Task: estimate the PBE result for trigonal Mg<sub>4</sub>SeTe<sub>3</sub> (11-20) (P3m1, #156) (6.8 Å thick layer).
Answer: theoretical band gap 2.6 eV

Task: estimate the LDA result for orthorhombic ZrVP (zirconium vanadium phosphide) (Pnma, #62).
Answer: theoretical band gap 0.0 eV

Task: estimate the PBEsol result for the (010) facet of orthorhombic HfPtSi (hafnium platinum silicide) (Pnma, #62) (5.8 Å thick layer).
Answer: theoretical band gap 0.0 eV

Task: estimate the HSE06 result for wurtzite MgO (P63mc).
Answer: theoretical band gap 5.2 eV
In experiments on MgO (Fm-3m), the band gap is 7.8 eV (direct).

Q: What does HSEsol give for Na2Te (I4/mmm)?
A: The theoretical band gap is 2.7 eV.

Q: What does HSE06 give for the (010) facet of monoclinic CdP<sub>4</sub> (cadmium phosphide) (P2<sub>1</sub>/c, #14) (7.7 Å thick layer) (remark: doubtful: the cells may differ in a second way, such as a distortion that only some of them made, so their differences needn't come from the stated change)?
A: The theoretical band gap is 1.1 eV.
In the lab, bulk CdP4 (P21/c) shows a band gap of 0.91 eV.

Task: estimate the PBE result for BaCaMo2O8 (I-4).
Answer: theoretical band gap 3.7 eV

Q: What does HSE06 give for the (001) surface of FeSi-type RuSi (P213) (7.1 Å film)?
A: The theoretical band gap is 0.0 eV.
Experimentally, bulk RuSi (P213) has a band gap of 0.31 eV (activated resistivity).

Q: What does PBE give for Fe₈PbSbAs₂ (I4mm)?
A: The theoretical band gap is 0.0 eV.

Task: estimate the rev-vdW-DF2 result for a sheet of Cu2WS2Se2 (Fmm2) (2 layers).
Answer: theoretical band gap 1.2 eV

Task: estimate the HSE03 result for tetragonal BaSrHfZrO<sub>6</sub> (P4/nmm, #129).
Answer: theoretical band gap 4.7 eV

Task: estimate the PBEsol result for the (010) facet of monoclinic Sc<sub>4</sub>AlInN<sub>6</sub> (scandium aluminum indium nitride) (C2/m, #12) (14.0 Å thick layer).
Answer: theoretical band gap 0.5 eV

Task: estimate the r²SCAN+D3(BJ) result for HfZr3C2Si2 (Pm).
Answer: theoretical band gap 0.0 eV

Task: estimate the r²SCAN+D3(BJ) result for monoclinic ZrPt<sub>2</sub>Se<sub>3</sub>Te<sub>3</sub> (Cm, #8).
Answer: theoretical band gap 0.0 eV

Q: What does LAK give for a (0001)-cut slab of MgTiO<sub>3</sub> (magnesium titanium oxide) (thickness ≈ 9 Å, Sn substituted for the outermost Ti)?
A: The theoretical band gap is 2.5 eV.

Task: estimate the PBEsol result for monoclinic In<sub>4</sub>GaAlAs<sub>5</sub>P (Cm, #8).
Answer: theoretical band gap 0.0 eV

Task: estimate the PBE+D3(BJ) result for a 2D form of hexagonal GaS (gallium sulfide) (P6<sub>3</sub>mc, #186) (layer count 3).
Answer: theoretical band gap 1.9 eV
Experimentally, GaS (hexagonal layered, P63/mmc) has an optical gap of 3.02 eV (few layers, film, 2 layers, UV-visible absorption spectroscopy).

Q: What does PBE give for the (10-10) surface of PtAu (R-3m) (6.6 Å film)?
A: The theoretical band gap is 0.0 eV.
Measurements on bulk Au0.5Pt0.5 (alloy) find a band gap of 0 eV (metallic, no gap).

Task: estimate the PBE0@PBE result for rhombohedral GaAlAsSb (R3m, #160).
Answer: theoretical band gap 1.8 eV

Task: estimate the r2SCAN result for the (100) surface of TiNbCu2 (P2/m) (14.4 Å film).
Answer: theoretical band gap 0.0 eV

Task: estimate the optB86b-vdW result for a 2D form of monoclinic TiSnS<sub>2</sub>Se<sub>2</sub> (P2/m, #10) (layer count 2).
Answer: theoretical band gap 0.0 eV

Q: What does PBE give for the (11-20) surface of wurtzite GaAs (P63mc) (12.0 Å film)?
A: The theoretical band gap is 1.2 eV.
When bulk GaAs (F-43m) is measured, the band gap is 1.42 eV (300 K, bulk).

Q: What does HSE06 give for monoclinic Hg<sub>3</sub>MgS<sub>3</sub>Se (Pm, #6)?
A: The theoretical band gap is 1.1 eV.

Q: What does HSE06@PBE give for the (0001) surface of alpha-Ga2O3 (R-3c) (9.0 Å film)?
A: The theoretical band gap is 4.6 eV.
Experimentally, bulk Ga2O3 (α, corundum, R-3c) has a band gap of 5.1 eV.

Q: What does revPBE give for monoclinic Al<sub>3</sub>PAs<sub>2</sub> (Cc, #9)?
A: The theoretical band gap is 1.5 eV.

Task: estimate the PBE result for TiTaAlC (P-3m1).
Answer: theoretical band gap 0.0 eV

Q: What does HSE06@PBE give for monoclinic Hf<sub>2</sub>ZrS<sub>5</sub>Se (Cm, #8)?
A: The theoretical band gap is 1.6 eV.

Q: What does r2SCAN give for the (110) surface of CuSn4 (Ccce) (5.6 Å film)?
A: The theoretical band gap is 0.0 eV.

Q: What does LDA give for monoclinic PdNiGe<sub>2</sub> (palladium nickel germanide) (P2<sub>1</sub>/m, #11)?
A: The theoretical band gap is 0.0 eV.

Q: What does PBE give for Al6P4SbAs (Cm)?
A: The theoretical band gap is 1.1 eV.

Q: What does HSE06 give for orthorhombic Pb<sub>3</sub>Sn<sub>2</sub>Se<sub>2</sub>Te<sub>3</sub> (010) (Imm2, #44) (12.5 Å thick layer)?
A: The theoretical band gap is 0.9 eV.

Task: estimate the PBEsol result for the (010) facet of orthorhombic AuCuSb (gold copper antimonide) (Pmm2, #25) (10.5 Å thick layer).
Answer: theoretical band gap 0.0 eV